Calculated properties

According to r²SCAN+D4, Ag$_3$AsSe$_3$ [R3c] has a calculated minimum direct band gap of 1.479 eV.
At the PBE+D3 level, BiSb$_3$Se$_4$Te$_2$ [Pm] (+2.4% biaxial strain in the (001) plane) shows a calculated minimum direct band gap of 0.261 eV.
At the HSE03 level, cubic LaAlO3 [Pm-3m] (+2% biaxial strain in the (111) plane, other dimensions held) shows a calculated minimum direct band gap of 4.595 eV. When unstrained LaAlO3 (R-3c) is measured, the band gap is 5.6 eV (single crystal, optical measurement).
According to WC, Cs2CaH2Cl2 [P4/mmm] has a calculated minimum direct band gap of 3.756 eV.
At the PBE level, the lanthanum bismuth aluminum oxide LaBiAl$_2$O$_6$ [R32] (+3% biaxial strain in the (0001) plane, other dimensions held) shows a calculated minimum direct band gap of 2.491 eV.
According to PBE0, YScInN3 [P3m1] has a calculated minimum direct band gap of 3.927 eV.
At the PBE0@PBE level, Au2ClBr [I41md] shows a calculated minimum direct band gap of 3.673 eV.
According to GW (G₀W₀@PBE), ZrTiO4 [F-43m] has a calculated minimum direct band gap of 6.236 eV. As measured, ZrTiO4 (alloy, Pbcn) has a band gap of 3.65 eV (diffuse reflectance at room temperature).